Calculated properties

Q: What does r²SCAN give for Pb2ZnS2Se (space group Cmc21) (-1% biaxial strain in the (001) plane)?
A: The a-axis length is 11.90 Å, the lattice constant b is 9.136 Å, the unit-cell parameter c is 6.303 Å, the ρ<sub>calc</sub> is 6.035 g/cm³, the avg. NN distance r<sub>NN</sub> is 2.464 Å and the minimum distance from Pb to its nearest neighbors is 2.663 Å.

Q: What does MACE-MPA-0 (machine-learned potential) give for ordered Mg<sub>0.5</sub>Zn<sub>0.5</sub>Te<sub>0.25</sub>S<sub>0.75</sub> (space group Cm)?
A: The lowest optical phonon frequency at Γ (imaginary shown as negative) is 57.38 cm-1.

Q: What does MVS give for Co<sub>4</sub>Ga<sub>3</sub>Ge (space group R-3m) (on the lattice of Co4Ga3Sn)?
A: The mean density of states in a window of roughly ±0.2 eV centred on E<sub>F</sub> is 0.506 states/eV per atom, the electron spin polarization in an energy window around E<sub>F</sub> is 6.83 % and the largest single-site spin moment (m<sub>max</sub>) is 0.755 μ_B.

Q: What does PBEsol+DMFT give for Sr<sub>2</sub>Co<sub>3</sub>Sb<sub>4</sub> (space group P-4m2)?
A: The calculated band gap is 0.00 eV.

Q: What does r²SCAN give for NbPt3 (space group I4/mmm)?
A: The volume per atom is 15.7 Å^3/atom.
As measured, NbPt3 (P21/m) has a volume of 15.35 Å³/atom (diffraction).

Task: estimate the r²SCAN result for Ba<sub>2</sub>MnO<sub>4</sub> (space group I4/mmm).
Answer: volume per atom 14.6 Å^3/atom

Q: What does DFT-LDA give for MnCu<sub>2</sub>Ga (space group P4/mmm) (remark: not the ground state; doubtful: it relaxed to a cell whose proportions differ from the given one's by over 8%)?
A: The volume per atom is 11.7 Å^3/atom.

Q: What does GGA-PBEsol give for V<sub>2</sub>CrMn<sub>3</sub> (space group R-3m)?
A: The formation enthalpy is -0.09 eV atom⁻¹.

Task: estimate the GGA-PBEsol result for Ag<sub>2</sub>CoAl<sub>3</sub> (space group P4/mmm).
Answer: shear sound speed (polycrystalline) 2.743 km/s and θ<sub>D</sub> from the mean sound velocity 376.5 K

Q: What does GGA-PBEsol give for Pd<sub>5</sub>SnP (space group P4/mmm)?
A: The mean density of states in a window of roughly ±0.2 eV centred on E<sub>F</sub> is 0.447 states/eV per atom, the G<sub>VRH</sub> is 52.18 GPa, the Young's modulus (Voigt–Reuss–Hill average) is 143.0 GPa, the elastic constant C<sub>11</sub> is 246.1 GPa, the elastic constant C<sub>12</sub> is 179.9 GPa and the elastic constant C<sub>13</sub> is 136.3 GPa.

Task: estimate the SCAN0 result for PbMg<sub>2</sub>O<sub>3</sub> (space group Immm).
Answer: calculated band gap 3.59 eV

Q: What does SevenNet-0 (machine-learned potential) give for MnNi<sub>6</sub>Ga (space group P4/mmm) (-0.8% uniaxial strain along [001])?
A: The volume per atom is 11.2 Å^3/atom.

Q: What does SevenNet-l3i5 (machine-learned potential) give for CsScS<sub>2</sub> (space group P6<sub>3</sub>/mmc)?
A: The lowest optical phonon frequency at Γ (imaginary shown as negative) is 43.51 cm-1.

Task: estimate the HISS result for Ba<sub>3</sub>Al<sub>2</sub>In<sub>4</sub> (space group C2/m) (at 6 GPa).
Answer: volume per atom 28.3 Å^3/atom

Q: What does r²SCAN-L give for Ti<sub>2</sub>TaSe<sub>2</sub>Te<sub>4</sub> (space group P3m1) (remark: doubtful: it includes the strain energy of another functional's geometry)?
A: The formation enthalpy is -0.70 eV atom⁻¹.

Task: estimate the GGA-PBEsol result for Sr<sub>4</sub>AuIn<sub>3</sub> (space group Pmm2) (remark: doubtful: it relaxed to a cell whose proportions differ from the given one's by over 8%).
Answer: mean density of states in a window of roughly ±0.2 eV centred on E<sub>F</sub> 0.704 states/eV per atom, G<sub>VRH</sub> 15.03 GPa, Young's modulus (Voigt–Reuss–Hill average) 38.72 GPa, VRH Poisson's ratio 0.288, polycrystalline longitudinal sound velocity 2.981 km/s and shear sound speed (polycrystalline) 1.627 km/s

Q: What does DFT-LDA give for Ga<sub>2</sub>Y<sub>3</sub>N<sub>5</sub> (space group C2/m) (remark: doubtful: it includes the strain energy of another functional's geometry)?
A: The formation enthalpy is -1.48 eV atom⁻¹.

Task: estimate the r²SCAN result for Hf<sub>2</sub>SnO (space group Cc).
Answer: formation enthalpy -1.45 eV atom⁻¹

Task: estimate the GGA-PBEsol result for gallium vanadate (space group C2/m) (on the lattice of GaNbO4).
Answer: hole effective mass m<sub>h</sub>* harmonically averaged over directions 2.459 m0

Q: What does GGA-PBEsol give for GdCoPbSi2 (space group C2)?
A: The magnetic moment per atom is 1.36 μB/atom.

Task: estimate the PET-OMat-S (machine-learned potential) result for Mo3Pt5 (space group Pmm2).
Answer: G<sub>VRH</sub> 101.1 GPa, Young's modulus (Voigt–Reuss–Hill average) 266.4 GPa, VRH Poisson's ratio 0.317, polycrystalline longitudinal sound velocity 4.727 km/s, shear sound speed (polycrystalline) 2.447 km/s and θ<sub>D</sub> from the mean sound velocity 326.9 K

Q: What does PBEsol+D3(BJ) give for C<sub>4</sub>H<sub>5</sub>N<sub>3</sub>O<sub>2</sub> (space group P1) (at 6 GPa)?
A: The calculated band gap is 1.69 eV.

Q: What does r²SCAN give for OsFeNi<sub>4</sub> (space group Pmmm)?
A: The mean density of states in a window of roughly ±0.2 eV centred on E<sub>F</sub> is 0.793 states/eV per atom, the electron spin polarization in an energy window around E<sub>F</sub> is -12.47 % and the largest single-site spin moment (m<sub>max</sub>) is 3.070 μ_B.

Q: What does SevenNet-l3i5 (machine-learned potential) give for Ni<sub>2</sub>AgCuSn<sub>4</sub> (space group P-3m1)?
A: The bulk elastic modulus is 78 GPa.

Task: estimate the r²SCAN+D3(BJ) result for C<sub>2</sub>H<sub>6</sub>Hg<sub>2</sub>O<sub>6</sub>S<sub>2</sub> (space group C2/c) (at 4.5 GPa) (remark: doubtful).
Answer: hole effective mass m<sub>h</sub>* harmonically averaged over directions 2.032 m0

Task: estimate the SevenNet-0 (machine-learned potential) result for Sc6IrCo5 (space group Cmmm).
Answer: lowest optical phonon frequency at Γ (imaginary shown as negative) 54.07 cm-1

Task: estimate the HSE result for Co<sub>3</sub>Pt<sub>5</sub> (space group P4/mmm).
Answer: calculated band gap 0.00 eV

Task: estimate the r²SCAN+D4 result for C<sub>4</sub>H<sub>10</sub>N<sub>12</sub>O<sub>8</sub> (space group C2/c) (at 1.5 GPa).
Answer: volume per atom 9.1 Å^3/atom
Experiment gives C4H10N12O8 (C2/c) at ambient pressure a volume of 10.27 Å³/atom (296 K, diffraction).

Task: estimate the PET-OMat-S (machine-learned potential) result for Ba<sub>2</sub>CaTcO<sub>6</sub> (space group I4/m).
Answer: volume per atom 15.0 Å^3/atom

Q: What does r²SCAN give for Mg<sub>5</sub>Ag<sub>6</sub>Al (space group Immm) (on the lattice of Mg5Ag6In)?
A: The θ<sub>D</sub> from the mean sound velocity is 274.2 K.

Task: estimate the PET-OMat-S+D3(BJ) (machine-learned potential) result for ordered GaTe<sub>0.5</sub>Se<sub>0.5</sub> (space group P6<sub>3</sub>mc) (+1.6% biaxial strain in the (0001) plane).
Answer: lowest optical phonon frequency at Γ (imaginary shown as negative) 18.21 cm-1

Q: What does HISS give for CdBiI (space group P2<sub>1</sub>/m)?
A: The calculated minimum direct band gap is 1.237 eV.